Simulation summary

trigonal ordered AlAs0.5P0.5 (space group #156), 4/4 superlattice | GGA-PBE | electron effective mass m* 0.38 m₀
Sn2Ge2SSe3 (space group Pm), 4 + 4 superlattice | DFT-LDA (remark: doubtful: the k-points may have missed a band edge, or a crossing of bands) | electron effective mass m* 0.22 m₀
Bi2S3, atomically thin sheet, bilayer, 180° twist, S on top of Bi | r2SCAN+D3(BJ) | unit-cell parameter a 4.009 Å | average distance from each atom to its closest neighbor 2.773 Å | out-of-plane distance between the outermost atoms 16.02 Å | vertical separation of the two layer centers 9.417 Å
orthorhombic B2FeNi (space group #26), 1/1 superlattice | revPBE (remark: doubtful: the average over energy may be far from the value at the Fermi level itself, and can even change the other way) | mean density of states in a window of roughly ±0.4 eV centred on EF 0.408 states/eV per atom
Ti (space group Fm-3m) | GGA-PBEsol | cell volume per atom 17 Å³ per atom [expt.: Ti (P63/mmc): volume 17.64 Å³/atom (diffraction)]
Bi2SeTe2, atomically thin sheet | rSCAN | ionization energy 5.6 eV
BiSbSeTe2, atomically thin sheet, double layer, interlayer rotation 180°, Te–Te eclipsed across the interface | r2SCAN+rVV10 (remark: doubtful) | ionization energy 5.2 eV
tetragonal Ag4S4Ti (space group #121) | GGA-PBE (remark: doubtful: it includes the strain energy of another functional's geometry) | formation energy from the elements -0.5 eV per atom
BiSbSe2Te, sheet | rVV10 | ionization energy 5.8 eV
body-centered cubic V | GGA-PBEsol | cell volume per atom 13 Å³ per atom [expt.: volume 13.82 Å³/atom (diffraction)]
InNaO (space group P4/mmm) | MACE-MPA-0 (machine-learned potential) | Voigt–Reuss–Hill shear modulus 37.91 GPa | aggregate Young's modulus Y (VRH) 94.33 GPa | elastic modulus C11 86.03 GPa | elastic modulus C12 39.71 GPa | elastic modulus C13 22.75 GPa | elastic modulus C33 251.0 GPa
TiNbCN (space group P3m1) | GGA-PBE | mean density of states in a window of roughly ±0.4 eV centred on EF 0.303 states/eV per atom
orthorhombic ordered Cs0.25K0.25Na0.5Au (space group #47), 1/1 superlattice | DFT-LDA | formation energy from the elements -0.2 eV per atom
tetragonal ordered Mg0.5Cd0.5O (space group #115) | PBE0@PBE | calculated electronic band gap 3.2 eV
tetragonal CaF2I2Sn (space group #99) | DFT-LDA | electron effective mass m* 0.37 m₀
tetragonal CsRbSe (space group #129), 1/1 superlattice | GGA-PBE | bulk modulus B 13 GPa